First-principles data

Calculations on GaAl₂P₂Sb [#156] (under uniaxial strain of +1% in the [0001] direction) with GGA-PBEsol yield a cell parameter a of 4.008 Å, a unit cell dimension c of 9.964 Å, a mass density of 3.683 g/cm3, an average nearest-neighbor distance ⟨d_NN⟩ of 2.415 Å, a minimum first-shell coordination distance d_min of P of 2.363 Å and a first-shell P bond distance (max.) of 2.428 Å.
Calculations on rock-salt BaTe [Fm-3m] (-0.75% uniaxial strain along [110]) with rSCAN yield a volume per atom of 44 Å^3/atom. Measurements on unstrained BaTe (Fm-3m) find a volume of 42.62 Å³/atom (diffraction).
Calculations on B2 CuPd [#221] with GGA-PBEsol yield a bulk resistivity at room temperature of 4 micro-ohm cm. As measured, CuPd (Pm-3m) has a resistivity of 5.48 μΩ cm (polycrystal, 295 K, resistometry).
With GGA-PBEsol, we obtain for zircon-type LuVO₄ [#141] (P = 6 GPa) a change in cell volume of -3.655 %.